First-principles data

HSE06 gives CaSiN2 (I-42d, No. 122) a theoretical minimum direct band gap of 5.58 eV. Experimentally, CaSiN2 (Pbca) has an optical gap of 4.5 eV (at an unstated temperature, by diffuse reflectance).

HSE06 gives HgAgLa2CsTe5 (P21/c, No. 14) a theoretical minimum direct band gap of 1.52 eV.

HSE06 gives Ba7ThB6O18 (R-3, No. 148) a theoretical minimum direct band gap of 6.02 eV and a theoretical band gap with SOC of 5.92 eV.

HSE06 predicts that LiYFeH6 (F-43m) has a theoretical minimum direct band gap of 4.03 eV.